RbCl3 [P-1], Cl-site Br (Br_Cl) (site 2 of 3), 1 out of 18
functional: HSE06
remark: doubtful: two programs disagree under PBEsol
unit-cell edge length a: 6.255 angstrom
lattice constant b: 7.256 angstrom
length of lattice vector c: 8.692 angstrom
relative change in mean atomic volume: 1.925 %

Mg5In4Al [P4/mmm]
functional: r2SCAN
unit-cell edge length a: 3.198 angstrom
length of lattice vector c: 21.46 angstrom
crystal density: 4.598 g/cc
average nearest-neighbor distance ⟨dNN⟩: 3.098 angstrom
minimum interatomic distance: 3.003 angstrom

orthorhombic GeS [Pnma]
functional: r2SCAN+rVV10
unit-cell edge length a: 10.61 angstrom
lattice constant b: 3.602 angstrom
length of lattice vector c: 4.437 angstrom
experimental value: a = 10.47, b = 3.64, c = 4.3 Å (295 K, on the paper's own axes)

Hf5Ga [Cmmm]
functional: r2SCAN
unit-cell edge length a: 4.342 angstrom
lattice constant b: 13.29 angstrom
length of lattice vector c: 4.313 angstrom

MgScGaS4 [Imma], S-site O (O_S) (next to 1 Ga, 1 Mg and 2 Sc), 1 out of 16
functional: HSE06
unit-cell edge length a: 7.185 angstrom
lattice constant b: 7.307 angstrom
length of lattice vector c: 10.41 angstrom
⟨d⟩ from the doped site to its 4 NNs: 2.283 angstrom
relative change in mean atomic volume: -3.044 %

ordered YSc1.5Al0.5N3 [Pm]
functional: r2SCAN
unit-cell edge length a: 5.619 angstrom
lattice constant b: 3.230 angstrom
length of lattice vector c: 7.907 angstrom

Mn2Fe9Co5 [P4/mmm], Au substituting for Co (site 3 of 3), 1 in 10
functional: PBEsol
unit-cell edge length a: 5.658 angstrom
length of lattice vector c: 5.597 angstrom
⟨d⟩ from the doped site to its 8 NNs: 2.538 angstrom
relative change in mean atomic volume: 2.216 %

Pt4Au, (101) slab, film thickness ~10 Å, {531}-oriented with respect to the parent cubic axes
functional: PBEsol
unit-cell edge length a: 4.844 angstrom
lattice constant b: 4.844 angstrom
average nearest-neighbor distance ⟨dNN⟩: 2.661 angstrom
geometric thickness (center to center of the outermost atoms): 8.816 angstrom

B20 NiSi [P2_13], Si-site Sn (Sn_Si), dopant: Sn, 6.25%
functional: r2SCAN
unit-cell edge length a: 4.508 angstrom
⟨d⟩ from the doped site to its 7 NNs: 2.552 angstrom
relative change in mean atomic volume: 2.909 %

Ag8Si [C2/m]
functional: r2SCAN
unit-cell edge length a: 9.532 angstrom
lattice constant b: 8.599 angstrom
length of lattice vector c: 4.132 angstrom
crystal density: 9.683 g/cc
average nearest-neighbor distance ⟨dNN⟩: 2.834 angstrom
average bond length from Si to its 12 closest atoms: 2.863 angstrom

GaP [R-3m]
functional: r2SCAN
unit-cell edge length a: 3.841 angstrom
length of lattice vector c: 19.10 angstrom

monoclinic Cu2SiS3, Si-site vanadium, 1 out of 6
functional: r2SCAN
unit-cell edge length a: 6.322 angstrom
lattice constant b: 11.11 angstrom
length of lattice vector c: 6.323 angstrom
⟨d⟩ from the doped site to its 4 NNs: 2.265 angstrom
relative change in mean atomic volume: 0.708 %

K3F2Br [Immm]
functional: HSE06
unit-cell edge length a: 4.344 angstrom
lattice constant b: 5.284 angstrom
length of lattice vector c: 13.55 angstrom
crystal density: 2.511 g/cc
average nearest-neighbor distance ⟨dNN⟩: 2.726 angstrom
minimum interatomic distance: 2.575 angstrom

Sn4S3Se3Te2 [Pm], As substituting for S (site 3 of 3), 1 in 6
functional: r2SCAN+D3(BJ)
unit-cell edge length a: 6.598 angstrom
lattice constant b: 3.816 angstrom
length of lattice vector c: 12.72 angstrom
⟨d⟩ from the doped site to its 3 NNs: 2.659 angstrom
relative change in mean atomic volume: 0.535 %

ordered Mg0.2Zn0.8O [Immm], Zn-site Cd (Cd_Zn) (site 1 of 2), 1 out of 20
functional: r2SCAN
unit-cell edge length a: 3.026 angstrom
lattice constant b: 4.277 angstrom
length of lattice vector c: 15.12 angstrom
⟨d⟩ from the doped site to its 6 NNs: 2.250 angstrom
relative change in mean atomic volume: 1.500 %

TaCrGaC [P-3m1], C-site Ge (Ge_C) (next to 6 Cr), 1 out of 8
functional: r2SCAN
remark: doubtful: the cells may be in different spin or electronic states, so their differences needn't come from the stated change
unit-cell edge length a: 3.088 angstrom
length of lattice vector c: 13.12 angstrom
⟨d⟩ from the doped site to its 6 NNs: 2.322 angstrom
relative change in mean atomic volume: 7.405 %